{"formula": "Sb2Te3", "sg": "R-3m", "case": "+1.5% uniaxial strain along [11-20]", "xc": "PET-OMat-S+D3(BJ) (machine-learned potential)", "remark": "without LO-TO splitting", "highest zone-center phonon [cm-1]": 158, "experimental value": "unstrained Sb2Te3 (rhombohedral, R-3m): highest zone-centre phonon 165 cm⁻¹ (Raman spectroscopy)"}
{"formula": "Li2TaSbO6", "sg": "P4/m", "xc": "r²SCAN", "theoretical band gap [eV]": 2.27}
{"formula": "Sn2Ge5Si", "sg": "C2", "xc": "PBE+D3", "volume [Å³/atom]": 26.4}
{"formula": "GaP", "sg": "P63mc", "case": "cell parameters taken from InP", "xc": "GFN1-xTB (tight binding)", "bulk modulus [GPa]": 29, "experimental value": "unstrained GaP (zincblende, F-43m): bulk modulus 88.7 GPa"}
{"formula": "Au2Na", "sg": "Fd-3m", "case": "-0.75% uniaxial strain along [110]", "xc": "PBE", "density [g/cm³]": 11.11, "mean distance to the nearest neighbour [Å]": 2.955, "shortest distance from Na to its first shell of neighbours [Å]": 3.274, "longest distance from Na to its first shell of neighbours [Å]": 3.442, "mean transverse strain [%]": 0.234}
{"formula": "CuGe2N3", "sg": "Cmc21", "case": "-0.8% (001) biaxial strain", "xc": "PBE", "longest distance from Cu to its first shell of neighbours [Å]": 2.163, "strain normal to the (001) plane [%]": 0.459}
{"formula": "Cu2NiPt", "sg": "C2/m", "xc": "EAM (force field)", "shear modulus (Hill average) [GPa]": 60.96, "Young's modulus (Hill average) [GPa]": 164.2, "Poisson's ratio (Hill average)": 0.347, "longitudinal speed of sound in a polycrystal [km/s]": 4.387, "transverse speed of sound in a polycrystal [km/s]": 2.125, "elastic Debye temperature [K]": 313.1}
{"formula": "α-Si3N4", "case": "uniaxial strain ε = -2.4% along [0001]", "xc": "PET-OMat-S+D3(BJ) (machine-learned potential)", "volume [Å³/atom]": 10.3, "experimental value": "unstrained Si3N4 (P31c): volume 10.49 Å³/atom (diffraction)"}